First-principles data

Calculations on monoclinic Al2 As3 Bi1 Ga2 (space group Pm) (under uniaxial strain of +0.5% in the [100] direction) with PBE yield an a of 7.279 Å, a lattice parameter b of 4.176 Å, a c of 7.267 Å, a volumetric mass density of 5.006 g/cm^3, a mean NN distance of 2.525 Å and a distance from aluminum to the closest atom in its first coordination shell of 2.473 Å.
Calculations on trigonal Ag6 Cr2 F18 Ge1 (space group P321) with PBE+U yield an a of 9.565 Å and a c of 5.237 Å.
Calculations on tetragonal O2 Sn1 Zn1 (space group P4mm) (at 4 GPa) with PBE+D3(BJ) yield an a of 3.860 Å, a c of 15.40 Å, a volumetric mass density of 6.255 g/cm^3, a mean NN distance of 2.092 Å, a distance from zinc to the closest atom in its first coordination shell of 1.991 Å and a maximum first-shell Zn–neighbour separation r<sub>max</sub> of 2.021 Å.
Calculations on trigonal C2 Ge2 Si3 Zr1 (space group P3m1) with PBEsol yield an a of 3.190 Å, a c of 13.54 Å, a volumetric mass density of 4.798 g/cm^3 and a mean NN distance of 2.108 Å.
With PBE+U, we obtain for tetragonal Bi1 Eu2 Sb4 Sr1 (space group I4/mcm) an a of 8.973 Å and a c of 12.93 Å.
Calculations on Na2HPO4 (space group P21) with r²SCAN yield an a of 5.368 Å, a lattice parameter b of 6.817 Å, a c of 5.432 Å, a volumetric mass density of 2.639 g/cm^3, a mean NN distance of 1.589 Å and a conventional unit cell angle β of 116.0 °. In experiments on Na2HPO4 (nahpoite, P21/m), the density is 2.58 g/cm³ (X-ray density from cell).
With PBEsol, we obtain for MnTe (space group Cmcm) an a of 3.927 Å, a lattice parameter b of 7.351 Å, a c of 5.887 Å, a volumetric mass density of 7.134 g/cm^3 and a mean NN distance of 2.752 Å. Experimentally, MnTe (α, NiAs type, P63/mmc) has a density of 6.062 g/cm³ (298 K, X-ray unit cell volume).
Calculations on hexagonal N5 Ta2 W3 (space group P-6m2) ((0001) biaxial strain, ε = +2.4%) with PBE yield an a of 2.978 Å, a c of 14.27 Å, a volumetric mass density of 14.90 g/cm^3, a mean NN distance of 2.225 Å, a distance from tantalum to the closest atom in its first coordination shell of 2.238 Å and a maximum first-shell Ta–neighbour separation r<sub>max</sub> of 2.247 Å.
With PBEsol, we obtain for Ruddlesden–Popper Li<sub>2</sub>SrNb<sub>2</sub>O<sub>7</sub> (space group I4/mmm) ((001) biaxial strain, ε = -1.5%) an a of 3.888 Å, a c of 18.38 Å, a volumetric mass density of 4.774 g/cm^3, a mean NN distance of 2.019 Å, a distance from strontium to the closest atom in its first coordination shell of 2.718 Å and a maximum first-shell Sr–neighbour separation r<sub>max</sub> of 2.749 Å. In the lab, unstrained Li2SrNb2O7 (I4/mmm) shows a = 3.958, c = 18.011 Å (diffraction).
With PBEsol, we obtain for hexagonal ordered Ba<sub>0.5</sub>Sr<sub>0.5</sub>MnO<sub>3</sub> (space group P-6m2) an a of 5.550 Å, a c of 4.834 Å, a volumetric mass density of 5.548 g/cm^3 and a mean NN distance of 2.074 Å.
With PBE, we obtain for trigonal Al1 B1 N1 P1 (space group P3m1) ((0001) biaxial strain, ε = +2%) an a of 3.237 Å, a c of 5.301 Å, a volumetric mass density of 2.858 g/cm^3, a mean NN distance of 1.791 Å, a distance from phosphorus to the closest atom in its first coordination shell of 2.013 Å and a maximum first-shell P–neighbour separation r<sub>max</sub> of 2.013 Å.
Calculations on CoCu3SnP10 (space group R3m) with PBE yield an a of 7.242 Å and a c of 17.81 Å.
Calculations on SmMo2Co10 (space group Immm) with PBE yield an a of 4.679 Å, a lattice parameter b of 8.448 Å and a c of 8.462 Å.
With PBE, we obtain for double perovskite Ba<sub>2</sub>YNbO<sub>6</sub> an a of 8.504 Å, a volumetric mass density of 5.967 g/cm^3, a mean NN distance of 2.231 Å, a distance from barium to the closest atom in its first coordination shell of 3.009 Å and a maximum first-shell Ba–neighbour separation r<sub>max</sub> of 3.009 Å. Experimentally, Ba2YNbO6 (Fm-3m) has a = 8.436 Å and a density of 6.11 g/cm³.
Calculations on monoclinic S4 Sn1 Ti1 (space group Cm) ((100) biaxial strain, ε = -1%) with r2SCAN+D3(BJ) yield an a of 24.27 Å, a lattice parameter b of 3.496 Å, a c of 6.166 Å, a volumetric mass density of 3.869 g/cm^3, a mean NN distance of 2.458 Å and a distance from sulfur to the closest atom in its first coordination shell of 2.422 Å.
With PBEsol, we obtain for orthorhombic Ti1 W1 (space group Cmmm) ((001) biaxial strain, ε = -2%) an a of 3.078 Å, a lattice parameter b of 4.428 Å, a c of 4.512 Å, a volumetric mass density of 12.51 g/cm^3, a mean NN distance of 2.697 Å and a distance from titanium to the closest atom in its first coordination shell of 2.697 Å.
Calculations on BiVS4 (space group P2/m) (-0.75% uniaxial strain along [010]) with PBE+D3(BJ) yield an a of 5.275 Å, a lattice parameter b of 3.480 Å, a c of 6.589 Å, a volumetric mass density of 5.340 g/cm^3, a mean NN distance of 2.417 Å and a distance from bismuth to the closest atom in its first coordination shell of 2.718 Å.
Calculations on tetragonal In1 Ni2 Zr2 (space group P4/mbm) with PBE yield an a of 7.222 Å, a c of 3.343 Å, a volumetric mass density of 7.899 g/cm^3 and a mean NN distance of 2.670 Å.
With PBE, we obtain for cubic SrRuO<sub>3</sub> (space group Pm-3m) an a of 3.963 Å, a volumetric mass density of 6.315 g/cm^3 and a mean NN distance of 2.146 Å. In the lab, SrRuO3 (orthorhombic, Pnma) shows a density of 6.484 g/cm³.
Calculations on monoclinic Mo1 Re1 S4 (space group C2/m) (under uniaxial strain of -1% in the [001] direction) with r2SCAN+D3(BJ) yield an a of 25.14 Å, a lattice parameter b of 3.157 Å, a c of 5.454 Å, a volumetric mass density of 6.449 g/cm^3, a mean NN distance of 2.380 Å and a distance from sulfur to the closest atom in its first coordination shell of 2.359 Å.
With PBE, we obtain for orthorhombic Ba1 Co1 O1 S1 (space group Cmcm) an a of 3.974 Å, a lattice parameter b of 12.69 Å, a c of 6.134 Å, a volumetric mass density of 5.244 g/cm^3, a mean NN distance of 2.267 Å and a distance from barium to the closest atom in its first coordination shell of 2.919 Å. Experiment gives Ba1 Co1 O1 S1 (Cmcm) a = 3.988, b = 12.755, c = 6.107 Å (X-ray powder diffraction, on the paper's own axes).
Calculations on orthorhombic Mg2 Mn3 O8 (space group Pmn2<sub>1</sub>) with PBE+U yield an a of 5.850 Å, a lattice parameter b of 4.970 Å and a c of 9.460 Å.
Calculations on trigonal C1 Mo4 N3 Zr8 (space group P-3m1) (at 8 GPa) with r²SCAN yield an a of 3.149 Å, a c of 28.68 Å, a volumetric mass density of 7.872 g/cm^3, a mean NN distance of 2.416 Å, a distance from zirconium to the closest atom in its first coordination shell of 2.256 Å and a maximum first-shell Zr–neighbour separation r<sub>max</sub> of 2.269 Å.
Calculations on FeNi5 (space group P-3m1) (-2.4% uniaxial strain along [0001]) with PBE yield an a of 2.510 Å, a c of 11.96 Å, a volumetric mass density of 8.883 g/cm^3, a mean NN distance of 2.461 Å, a distance from iron to the closest atom in its first coordination shell of 2.473 Å and a maximum first-shell Fe–neighbour separation r<sub>max</sub> of 2.510 Å.
Calculations on monoclinic C1 O4 Sn1 (space group C2) (at 7.5 GPa) with PBEsol yield an a of 6.272 Å, a lattice parameter b of 5.272 Å, a c of 7.187 Å, a volumetric mass density of 5.455 g/cm^3 and a mean NN distance of 1.596 Å.
Calculations on tetragonal Cr2 Li3 Zn3 (space group P4mm) ((001) biaxial strain, ε = +1.5%) with PBE yield an a of 4.058 Å, a c of 7.733 Å, a volumetric mass density of 4.186 g/cm^3, a mean NN distance of 2.725 Å, a distance from zinc to the closest atom in its first coordination shell of 2.684 Å and a maximum first-shell Zn–neighbour separation r<sub>max</sub> of 2.870 Å.
With PBE, we obtain for cubic Bi1 Co1 Zr1 (space group F-43m) an a of 6.223 Å, a volumetric mass density of 9.896 g/cm^3 and a mean NN distance of 2.695 Å. Experimentally, it has a = 6.174 Å (polycrystal, X-ray diffraction).
Calculations on orthorhombic C3 Si2 Sn1 (space group Imm2) with PBEsol yield an a of 3.220 Å, a lattice parameter b of 9.702 Å, a c of 4.587 Å, a volumetric mass density of 4.889 g/cm^3 and a mean NN distance of 1.923 Å.
With PBE, we obtain for monoclinic Bi2 Fe1 O6 Ru1 (space group Cm) an a of 5.772 Å, a lattice parameter b of 5.629 Å, a c of 8.348 Å, a volumetric mass density of 8.223 g/cm^3, a mean NN distance of 2.035 Å and a conventional unit cell angle β of 92.54 °.
With r²SCAN, we obtain for tetragonal Cd2 Cu2 N1 (space group P4/mmm) (at 6 GPa) an a of 3.848 Å, a volumetric mass density of 8.326 g/cm^3, a mean NN distance of 2.191 Å, a distance from copper to the closest atom in its first coordination shell of 1.924 Å, a maximum first-shell Cu–neighbour separation r<sub>max</sub> of 1.924 Å and a dilatation ΔV/V of -7.061 %.
With PBE+U, we obtain for AgCuV2O4 (space group Cm) an a of 5.468 Å, a lattice parameter b of 3.071 Å, a c of 23.90 Å and a conventional unit cell angle β of 90.30 °.
With PBEsol, we obtain for zircon-type BiVO<sub>4</sub> (at 3 GPa) an a of 7.232 Å, a c of 6.388 Å, a volumetric mass density of 6.441 g/cm^3, a mean NN distance of 1.818 Å, a distance from oxygen to the closest atom in its first coordination shell of 1.712 Å and a maximum first-shell O–neighbour separation r<sub>max</sub> of 1.712 Å. In experiments on BiVO4 (dreyerite, I41/amd) at ambient pressure, the density is 6.25 g/cm³ (X-ray). In experiments on BiVO4 (zircon, I41/amd) at ambient pressure, a = 7.3, c = 6.457 Å.